compound; space group; case; theory; remark; E_form [eV per atom]; observed
Mg4AgAu3Sb4; P-43m; -; optB88-vdW; doubtful: it includes the strain energy of another functional's geometry; -0.31; -
Al3P2N; P3m1, No. 156; -; PET-OMat-S (machine-learned potential); -; -0.61; -
SbAuPdSn; P3m1; -; DFT (PBE); -; -0.24; -
HfTi3Al2C2; P3m1, No. 156; -; r2SCAN meta-GGA; -; -0.80; -
ordered CaTe0.25Se0.75; Pm-3m, No. 221; -; DFT (PBEsol); -; -1.91; -
LuNbO4 (lutetium niobate); I4_1/amd, No. 141; -; DFT (PBEsol); doubtful; -3.12; -
BeZn3S4; P-43m, No. 215; -; DFT (PBE); -; -0.86; -
TaRhAl2; P4/mmm, No. 123; -; DFT (PBEsol); -; -0.46; -
Heusler HfPd2In; -; -; DFT-LDA; -; -0.75; -
HfNiSi; F-43m, No. 216; -; vdW-DF-cx; -; -0.82; -
TaWGe4; P4/mmm, No. 123; -; PET-MAD-S 1.6 (machine-learned potential); -; 0.01; -
D022 vanadium trialuminide; -; -; PET-OMAD-S (machine-learned potential); -; -0.27; formation enthalpy = -111 kJ/mol (at 298 K, by calorimetry)
ScAl2GaN4; R-3m; -; DFT (PBEsol); -; -1.20; -
D022 tantalum trialuminide; -; -; SevenNet-l3i5 (machine-learned potential); -; -0.35; formation enthalpy = -26.1 kcal/mol (298 K)
RhPtAl2; P4/mmm, No. 123; -; DFT-LDA; -; -1.01; -
Ni2AgSn; Fm-3m, No. 225; -; r2SCAN meta-GGA; -; -0.01; -
MgHg2S3; I-4m2; -; DFT (PBEsol); -; -0.58; -
β1-trinickel silicide; -; -; DFT (PBE); -; -0.47; formation enthalpy = -35.5 kcal/mol (β', cubic)
InGaPAs; P3m1, No. 156; -; DFT (PBEsol); -; -0.25; -
Ti2CSn MAX phase; -; -; vdW-DF-C09; doubtful: it includes the strain energy of another functional's geometry; -0.85; -
LaRu2Si2; I4/mmm, No. 139; -; optB88-vdW; -; -0.84; -
LiMgPdSn; F-43m, No. 216; -; optB88-vdW; -; -0.59; -
NiOs3Al4; Im-3m, No. 229; -; vdW-DF-C09; -; -0.40; -
TaRuRhTi; P4mm, No. 99; -; PET-OMat-S (machine-learned potential); -; -0.56; -
NiAgIr2; P4/mmm; -; DFT (PBEsol); -; 0.42; -
2H-silicon carbide; -; started as wurtzite; DFT (PBEsol); -; -0.27; SiC (cubic, F-43m): formation enthalpy = -66.9 kJ/mol (298 K)
TaAl; P-3m1, No. 164; -; r2SCAN meta-GGA; doubtful: it includes the strain energy of another functional's geometry; -0.03; TaAl (phase not stated): formation enthalpy = -19.2 kcal/mol (298 K)
Al2CGe; P63/mmc; -; MACE-MPA-0 (machine-learned potential); -; 0.01; -
ZnInAlO4; R3m, No. 160; -; RPBE; -; -1.87; -
B2 RuAl; Pm-3m; -; optB88-vdW; -; -0.63; formation enthalpy = -120 kJ/mol
A15 Nb3Os; Pm-3n; -; PET-OMat-S (machine-learned potential); -; -0.24; -
Al2TaRu3; P4/mmm, No. 123; -; r2SCAN meta-GGA; -; -0.75; -